orthorhombic Lu2YN3 (Immm, No. 71) | SevenNet-0 (machine-learned potential) | G_Hill 102.9 GPa | Young's modulus (Voigt–Reuss–Hill average) 253.4 GPa
hexagonal cesium selenide (P63/mmc, No. 194) | PET-MAD-S 1.6 (machine-learned potential) | G_Hill 7.45 GPa | Young's modulus (Voigt–Reuss–Hill average) 19.55 GPa | elastic stiffness constant C11 32.95 GPa | elastic stiffness constant C12 24.35 GPa | elastic stiffness constant C13 6.56 GPa | elastic stiffness constant C33 24.31 GPa
rhombohedral La2GaAlO6 (R-3, No. 148) | MACE-MPA-0 (machine-learned potential) | G_Hill 91.66 GPa | Young's modulus (Voigt–Reuss–Hill average) 235.1 GPa | elastic stiffness constant C11 312.4 GPa | elastic stiffness constant C12 132.0 GPa | elastic stiffness constant C13 100.4 GPa | elastic stiffness constant C33 332.0 GPa
rhombohedral ordered Sn0.5Ge0.5 (R-3m, No. 166) | MACE-MPA-0 (machine-learned potential) | G_Hill 15.74 GPa | Young's modulus (Voigt–Reuss–Hill average) 42.60 GPa | elastic stiffness constant C11 63.67 GPa | elastic stiffness constant C12 33.78 GPa | elastic stiffness constant C13 38.17 GPa | elastic stiffness constant C33 97.08 GPa
tetragonal MnRuSn4 (I422, No. 97) | SevenNet-0 (machine-learned potential) | G_Hill 13.56 GPa | Young's modulus (Voigt–Reuss–Hill average) 38.26 GPa | elastic stiffness constant C11 107.7 GPa | elastic stiffness constant C12 59.68 GPa | elastic stiffness constant C13 61.15 GPa | elastic stiffness constant C33 77.71 GPa
zincblende Si0.5Ge0.5 | DFT (PBE) | G_Hill 55.31 GPa | Young's modulus (Voigt–Reuss–Hill average) 133.1 GPa | elastic stiffness constant C11 130.4 GPa | elastic stiffness constant C12 46.82 GPa | elastic stiffness constant C44 66.72 GPa
LiRh4Au2Cd (Pmmm) | PET-OMat-S (machine-learned potential) | G_Hill 48.49 GPa | Young's modulus (Voigt–Reuss–Hill average) 130.0 GPa
B3 zinc oxide | PET-MAD-S 1.6+D3(BJ) (machine-learned potential) | G_Hill 38.33 GPa | Young's modulus (Voigt–Reuss–Hill average) 106.0 GPa | elastic stiffness constant C11 172.3 GPa | elastic stiffness constant C12 138.8 GPa | elastic stiffness constant C44 65.97 GPa | νH 0.382; vs expt.: ZnO (P63mc): shear modulus = 44.2 GPa, Young's modulus = 116 GPa (ceramic, 298 K, 1.8% porosity), Poisson's ratio = 0.36 (polycrystal, 298 K)
cubic perovskite potassium lead tribromide (Pm-3m, No. 221) | SevenNet-l3i5 (machine-learned potential) | G_Hill 7.03 GPa | Young's modulus (Voigt–Reuss–Hill average) 18.77 GPa | elastic stiffness constant C11 44.25 GPa | elastic stiffness constant C12 6.34 GPa | elastic stiffness constant C44 3.08 GPa | νH 0.335
trigonal YLuGaN3 (P3m1, No. 156) | PET-OMAD-S (machine-learned potential) | G_Hill 52.09 GPa | Young's modulus (Voigt–Reuss–Hill average) 142.5 GPa | elastic stiffness constant C11 289.0 GPa | elastic stiffness constant C12 151.6 GPa | elastic stiffness constant C13 107.8 GPa | elastic stiffness constant C33 304.1 GPa
monoclinic MnFe4Co5 (P2/m, No. 10) | MEAM (force field) | G_Hill 74.76 GPa | Young's modulus (Voigt–Reuss–Hill average) 200.3 GPa
zincblende indium antimonide (F-43m, No. 216) | DFT (PBE) | G_Hill 19.00 GPa | Young's modulus (Voigt–Reuss–Hill average) 48.61 GPa | elastic stiffness constant C11 53.89 GPa | elastic stiffness constant C12 28.12 GPa | elastic stiffness constant C44 24.65 GPa | νH 0.279; vs expt.: shear modulus = 22.1 GPa (isotropic average of measured elastic constants), Young's modulus = 61.9 GPa (zincblende, isotropic polycrystal average), C11 = 64.72 GPa (single crystal, 300 K), C12 = 36.7 GPa (zincblende, 298 K), C44 = 30.2 GPa (single crystal, 300 K), Poisson's ratio = 0.298 (isotropic average of measured elastic constants)
orthorhombic HfZrMo2O8 (C222, No. 21) | MACE-MPA-0 (machine-learned potential) | G_Hill 35.33 GPa | Young's modulus (Voigt–Reuss–Hill average) 98.70 GPa | νH 0.397 | polycrystalline longitudinal sound velocity 5.996 km/s | transverse elastic wave velocity in the polycrystal 2.478 km/s | Debye temperature (elastic) 344.9 K
orthorhombic AuCuSn2 (Imm2, No. 44) | SevenNet-0 (machine-learned potential) | G_Hill 10.60 GPa | Young's modulus (Voigt–Reuss–Hill average) 30.33 GPa | νH 0.431 | polycrystalline longitudinal sound velocity 3.020 km/s | transverse elastic wave velocity in the polycrystal 1.052 km/s | Debye temperature (elastic) 127.8 K
rhombohedral CoAg2Al (R-3m, No. 166) | EAM (force field) | G_Hill 44.59 GPa | Young's modulus (Voigt–Reuss–Hill average) 120.4 GPa | elastic stiffness constant C11 206.2 GPa | elastic stiffness constant C12 105.5 GPa | elastic stiffness constant C13 92.54 GPa | elastic stiffness constant C33 212.3 GPa
cubic PbSrHf2O6 (Fm-3m, No. 225) | SevenNet-l3i5+D3(BJ) (machine-learned potential) | G_Hill 92.20 GPa | Young's modulus (Voigt–Reuss–Hill average) 234.2 GPa | structural energy difference relative to the P4/mmm form -3.13 meV/atom | νH 0.270 | polycrystalline longitudinal sound velocity 5.758 km/s | transverse elastic wave velocity in the polycrystal 3.232 km/s